crystal & symmetry & functional & computed E$_g$ [eV] & experimental value \\
\hline
Li4TeO5 & P-1 & GW (G0W0@r2SCAN) & 6.1 & - \\
monoclinic nickel thiocyanate & C2/m, #12 & HSE06 & 3.0 & band gap = 2.5 eV (powder, diffuse reflectance) \\
monoclinic RbInAs (rubidium indium arsenide) & C2/m, #12 & HSE06 & 0.9 & - \\
monoclinic S$_5$Sb$_2$Tl$_4$ & Cm, #8 & HSE06 & 1.4 & - \\
rhombohedral V$_2$Te$_3$ (vanadium telluride) & R$\bar{3}$c, #167 & HSE06 & 0.0 & - \\
monoclinic CrNaO$_8$S$_2$ & C2/m, #12 & r2SCAN+U & 3.3 & - \\
orthorhombic Rb$_3$AuSn$_4$ intermetallic & Pmmn, #59 & r2SCAN & 0.8 & - \\
VS2 & I-4m2 & HSE06 & 0.3 & - \\
monoclinic LaAu$_9$Zn$_3$ intermetallic & C2/m, #12 & HSE06 & 0.0 & - \\
tetragonal TiPt$_{12}$Zn$_3$ intermetallic & P4/mmm, #123 & r2SCAN & 0.0 & - \\
orthorhombic RaSrTa$_2$O$_7$ (radium strontium tantalum oxide) & Immm, #71 & HSE06 & 3.7 & - \\
trigonal NaNpOsO$_6$ (sodium neptunium osmium oxide) & P$\bar{3}$1c, #163 & HSE06 & 1.9 & - \\